Computed values

With DFT (PBE), we obtain for Te substituting for Bi in InGa2As2Bi (space group P3m1) (1 in 4) a density of states within about 0.4 eV of the Fermi level of 0.195 states/eV per atom.
With LAK, we obtain for TaTiN2 (space group P-6) a density of states within about 0.4 eV of the Fermi level of 0.327 states/eV per atom.
As measured, CaCo2As2 (I4/mmm) has an ordered moment of 0.37 μB (for Co, 10 K, saturation magnetisation). Calculations on CaCo2As2 (space group I4/mmm) with DFT (PBEsol) yield a density of states within about 0.4 eV of the Fermi level of 0.650 states/eV per atom, a spin polarisation near the Fermi level of 8.62 % and a largest spin moment on one atom of 0.597 μB.
Calculations on a neutral oxygen monovacancy (VO) in rutile CrO2 (calculated in a cell of 24 atoms) with DFT (PBEsol) yield a density of states within about 0.4 eV of the Fermi level of 0.364 states/eV per atom, a spin polarisation near the Fermi level of 91.42 %, a net spin moment of the cell of 18 μB and a largest spin moment on one atom of 2.312 μB.
Calculations on phosphorus-site selenium (SeP) in BaAl2P2 (space group P6_3/mmc) (site fraction 1/12) with DFT (PBE) (remark: doubtful) yield a density of states within about 0.4 eV of the Fermi level of 0.135 states/eV per atom.
With DFT (PBEsol), we obtain for a neutral scandium monovacancy (VSc) in ScCo6InN2 (space group P4/mmm) (calculated in a cell of 40 atoms) a density of states within about 0.4 eV of the Fermi level of 0.838 states/eV per atom, a spin polarisation near the Fermi level of -25.70 %, a net spin moment of the cell of 21.05 μB and a largest spin moment on one atom of 0.972 μB.
Calculations on Pb4C3Ge (space group P-4m2) with LAK (remark: doubtful: the average over energy may be far from the value at the Fermi level itself, and can even change the other way) yield a density of states within about 0.4 eV of the Fermi level of 0.201 states/eV per atom.
With r2SCAN meta-GGA, we obtain for HfZr3Nb2N6 (space group P-6m2) a density of states within about 0.4 eV of the Fermi level of 0.342 states/eV per atom.
Calculations on rock-salt LaAs with revPBE+D3(BJ) yield a density of states within about 0.4 eV of the Fermi level of 0.158 states/eV per atom.
Calculations on copper-site cobalt (CoCu) in AuCuSb2 (space group P-3m1) (site fraction 1/9) with DFT (PBEsol) (remark: doubtful: the average over energy may be far from the value at the Fermi level itself, and can even change the other way) yield a density of states within about 0.4 eV of the Fermi level of 0.398 states/eV per atom.
With DFT (PBE), we obtain for Fe3Co (space group P4/mmm) (remark: doubtful) a density of states within about 0.4 eV of the Fermi level of 0.592 states/eV per atom.
Calculations on a neutral niobium monovacancy (VNb) in TiNbC2 (space group R-3m) (calculated in a cell of 28 atoms) with DFT (PBEsol) yield a density of states within about 0.4 eV of the Fermi level of 0.282 states/eV per atom.
With DFT (PBE), we obtain for strontium-site barium (BaSr) in cubic Laves phase SrPd2 (dopant: Ba, 12.5%) a density of states within about 0.4 eV of the Fermi level of 0.413 states/eV per atom.
With r2SCAN meta-GGA, we obtain for a neutral oxygen monovacancy (VO) (next to 2 Ir and 1 W) in IrWO5 (space group Amm2) (calculated in a cell of 28 atoms) a density of states within about 0.4 eV of the Fermi level of 0.284 states/eV per atom.
Calculations on germanium-site gallium (GaGe) in GePbCSn (space group R3m) (dopant: Ga, 25%) with rev-vdW-DF2 yield a density of states within about 0.4 eV of the Fermi level of 0.245 states/eV per atom.
With PW91, we obtain for As substituting for S (site 2 of 3) in TaPtS3Se (space group P3m1) (1 in 12) a density of states within about 0.4 eV of the Fermi level of 0.380 states/eV per atom.
Calculations on the neutral platinum self-interstitial (Pt_i) in Pt5ZnP (space group P4/mmm) (calculated in a cell of 28 atoms) with DFT (PBEsol) yield a density of states within about 0.4 eV of the Fermi level of 0.471 states/eV per atom.
With PW91, we obtain for a neutral calcium-on-antimony antisite defect (CaSb) (site 1 of 3) in Ca2AuAgSb4 (space group P-4m2) (calculated in a cell of 32 atoms) a density of states within about 0.4 eV of the Fermi level of 0.458 states/eV per atom.
Calculations on sulfur-site antimony (SbS) in HfSTe (space group P-6m2) (site fraction 1/8) with DFT-LDA yield a density of states within about 0.4 eV of the Fermi level of 0.483 states/eV per atom.
When Pd3Fe (Pm-3m) is measured, the ordered moment is 3 μB (for Fe, neutron diffraction). Calculations on L12 Pd3Fe with AM05 yield a density of states within about 0.4 eV of the Fermi level of 0.991 states/eV per atom, a spin polarisation near the Fermi level of -45.44 % and a largest spin moment on one atom of 3.210 μB.
Calculations on Zr2CS MAX phase (space group P63/mmc) with rSCAN (remark: doubtful: the average over energy may be far from the value at the Fermi level itself, and can even change the other way) yield a density of states within about 0.4 eV of the Fermi level of 0.229 states/eV per atom.
Calculations on sulfur-site chlorine (ClS) (next to 3 W) in NbWS4 (space group P-6m2) (site fraction 1/16) with PBE+D3(BJ) yield a density of states within about 0.4 eV of the Fermi level of 0.379 states/eV per atom.
Calculations on neutral hydrogen in an interstitial position (H_i) in hexagonal close-packed Al (calculated in a cell of 36 atoms) with DFT (PBEsol) yield a density of states within about 0.4 eV of the Fermi level of 0.404 states/eV per atom.
Calculations on a neutral ruthenium monovacancy (VRu) in CsCl-type RuAl (calculated in a cell of 32 atoms) with DFT (PBEsol) yield a density of states within about 0.4 eV of the Fermi level of 0.709 states/eV per atom.